HSE06 run on Sr3SiO (space group Pnma), +2.4% biaxial strain in the (001) plane finished: computed lowest direct band-gap energy E_dir = 0.870 eV; vs experiment: Sr3SiO (Pnma): optical gap 0.84 eV (from a Tauc plot for a direct gap, at room temperature, by diffuse reflectance, on a pressed powder)
DD-RSH-CAM run on Ba2GaO3Br (space group P4/nmm, #129) finished: computed lowest direct band-gap energy E_dir = 4.568 eV
r2SCAN0 run on Mg2Be4Se3Te3 (space group P3m1, #156) finished: computed lowest direct band-gap energy E_dir = 3.078 eV
LAK run on Ag6GeSO8 (space group I4_1/amd, #141), applied [100]–[001] shear of +4.5% (remark: doubtful: the gap is so narrow that the bands may be crossed or inverted) finished: computed lowest direct band-gap energy E_dir = 0.112 eV
HSE06 run on thortveitite-type In2Ge2O7 (space group C2/m), +4.5% shear strain between [001] and [010] finished: computed lowest direct band-gap energy E_dir = 3.869 eV, reciprocal of the direction-averaged inverse hole effective mass = 1.362 m0, strain energy = 5.818 meV per atom, shear component of the stress tensor = 3.185 GPa; vs experiment: unstrained In2Ge2O7 (C2/m): band gap 4.43 eV
r2SCAN run on Sn3As4 (space group P-43m, #215) finished: computed lowest direct band-gap energy E_dir = 0.847 eV
HSE06 run on Sc2Al3BN6 (space group R3) finished: computed lowest direct band-gap energy E_dir = 4.676 eV
GW (G₀W₀@PBEsol) run on β-Li3PO4 finished: computed lowest direct band-gap energy E_dir = 9.061 eV; vs experiment: Li3PO4 (γ, Pnma): band gap 8.0 eV (single crystal)
HSE06 run on TiSnPtTe6 (space group Cm, #8) finished: computed lowest direct band-gap energy E_dir = 0.682 eV
LDA run on Cs3K2AuBi2 (space group R-3m, #166), applied [0001]–[11-20] shear of +3.6% finished: computed lowest direct band-gap energy E_dir = 0.617 eV
HSE06 run on PbCu2TiS4 (space group I222, #23), at 3 GPa finished: computed lowest direct band-gap energy E_dir = 1.063 eV
HSE06 run on Ca3MgGe4O12 (space group Pm, #6) finished: computed lowest direct band-gap energy E_dir = 4.246 eV